Calculated properties

With MACE-MPA-0+D3(BJ) (machine-learned potential), we obtain for N7Sc4Y3 (R-3m, #166) (R-3m-ordered, unlike-pair fraction 43%) an incompressibility of 194 GPa.
Calculations on Rb2CaH4 (I4/mmm) (-3% biaxial strain in the (110) plane) with PBEsol yield a volume of 19.6 Å^3/atom. As measured, unstrained Rb2CaH4 (I4/mmm) has a volume of 21.43 Å³/atom (diffraction).
Calculations on SSe3TaW (P3m1, #156) ((0001) biaxial strain, ε = +0.75%) with PBE+D3(BJ) yield a volume of 20.2 Å^3/atom.
With PBE, we obtain for wurtzite CuI (remark: without LO-TO splitting) a highest optical phonon frequency at Γ of 136 cm⁻¹. Experimentally, CuI (F-43m) has a highest zone-centre phonon of 126 cm⁻¹ (300 K, inelastic neutron scattering).